## Ir2O5Pb2 (P4/mmm, #123)
LAK results
density of states within about 0.2 eV of the Fermi level: 0.300 states/eV per atom
spin polarisation near the Fermi level: -66.74 %
largest spin moment on one atom: 0.973 μB

## CaF4Mn (I4/mcm, #140)
PBE+U results
volume: 13 Å³ per atom

## tetragonal WSi2 (I4/mmm)
DFT (PBE) results
lowest optical phonon at the zone centre (negative if imaginary): 252.3 cm⁻¹

## boron phosphide (BP) (P6_3/mmc, #194)
DFT (r2SCAN) results
density of states within about 0.2 eV of the Fermi level: 0.246 states/eV per atom
mean Fermi velocity: 11.22 10⁵ m/s

## SnPtTe4 (P-3m1)
PBE+D3(BJ) results
density: 8.423 g/cm³
mean distance to the nearest neighbour: 2.856 Å
lattice constant a: 4.114 Å
lattice constant c: 11.08 Å
mean distance from the Te site to its 3 nearest neighbours: 2.856 Å

## bismuth orthosilicate (Bi4Si3O12) (I-43d, #220), ε_[001] = -0.8%, uniaxial
DFT (PBEsol) results
energy relative to the unstrained cell: 0.490 meV/atom
uniaxial stress, positive in tension: -1.091 GPa

## PbS5Sn4 (I4/mmm, #139)
DFT (PBEsol) results
volume: 24 Å³ per atom

## fluorite-type lutetium dihydride
PET-MAD-S 1.6 (machine-learned potential) results
bulk modulus: 91 GPa

## Ba2ZrPbO6 (P4/mmm)
DFT (PBE) results
formation energy: -2.5 eV per atom

## Mo3N4V (P2/m, #10)
DFT (LDA) results
formation energy: -1.3 eV per atom

## ScAlO3 (R3c)
hybrid DFT (HSE06) results
calculated smallest direct gap: 6.962 eV

## BiLiO6SnTi (R3, #146), ε_[11-20] = +2.25%, uniaxial
DFT (r2SCAN) results
volume: 12 Å³ per atom

## CdLaScO4 (I4mm)
mBJ results
electron effective mass: 1.36 electron masses

## Cs4O6SeW (P3, #143)
PET-MAD-S 1.6 (machine-learned potential) results
elastic constant C44: 5.51 GPa
Poisson's ratio (Hill average): 0.359
longitudinal speed of sound in a polycrystal: 2.656 km/s
transverse speed of sound in a polycrystal: 1.245 km/s
elastic Debye temperature: 139.9 K

## titanium orthosilicate (TiSiO4) (Cmmm, #65)
DFT (LDA) results
electron effective mass: 0.82 electron masses

## Cr3Ga2Nb3 (Pmm2, #25)
PET-OMat-S (machine-learned potential) results
bulk modulus: 160 GPa

## nickel monoaluminide (NiAl) (C2/m, #12), (010) biaxial strain, ε = -2%
DFT (PBEsol) results
volume: 12 Å³ per atom
lab value: unstrained NiAl (Pm-3m): volume = 11.96 Å³/atom (diffraction)

## CsCl-type AlIr, under 1.5 GPa pressure
DFT (r2SCAN) results
remark: doubtful
density of states within about 0.2 eV of the Fermi level: 0.228 states/eV per atom

## PZT 50/50 (Pb2ZrTiO6) (Pmm2, #25), +2% uniaxial deformation along [001], cell otherwise fixed
DFT (PBE) results
energy relative to the unstrained cell: 0.452 meV/atom
uniaxial stress, positive in tension: 0.871 GPa

## C (R-3m), +1% uniaxial strain along [1-100]
hybrid DFT (HSE06) results
calculated band gap: 0.0 eV
lab value: unstrained C (diamond, Fd-3m): band gap = 5.6 eV (300 K)

## Al7As4Sb3 (R3m, #160)
MACE-MPA-0+D3(BJ) (machine-learned potential) results
elastic constant C44: 25.84 GPa

## Ag3Cu3SnBi (Pmm2)
PET-OMat-S (machine-learned potential) results
volume: 18 Å³ per atom

## MgSSeZn (R3m, #160)
DFT (PBE) results
bulk modulus: 56 GPa

## titania (TiO2) (P4_2nm, #102)
rSCAN results
remark: doubtful
electron effective mass: 1.13 electron masses
lab value: TiO2 (anatase, I41/amd): electron mass = 1 m_e (smallest effective mass, slightly oxygen-deficient)

## Al2NiRu (P4/mmm, #123)
PET-OMat-S (machine-learned potential) results
remark: without LO-TO splitting
highest zone-center phonon: 379 cm⁻¹

## GaB3N2As2 (P3m1)
PET-OMAD-S (machine-learned potential) results
remark: without LO-TO splitting
highest zone-center phonon: 916 cm⁻¹

## Cs2F6FeNa (Fm-3m, #225), (001) biaxial strain, ε = -3%
DFT (PBEsol) results
magnetic moment: 0.5 μB per atom

## Al5Co2 (P6_3/mmc, #194), (0001) biaxial strain, ε = -1.5%
DFT (PBEsol) results
calculated band gap: 0.0 eV

## Fe2SSe (P2_1/m, #11), ε_[100] = -3%, uniaxial
DFT (PBE) results
volume: 15 Å³ per atom

## HfSe10Ti4 (P-3m1, #164), (0001) biaxial strain, ε = +2.4%
DFT (PBE) results
calculated band gap: 0.0 eV

## WO3 (Pm-3m), -1.5% uniaxial strain along [001]
DFT (PBEsol) results
volume: 14 Å³ per atom
lab value: unstrained WO3 (P21/c): volume = 13.22 Å³/atom (diffraction)

## AlCuSSe (Cc, #9)
DFT (PBEsol) results
volume: 20 Å³ per atom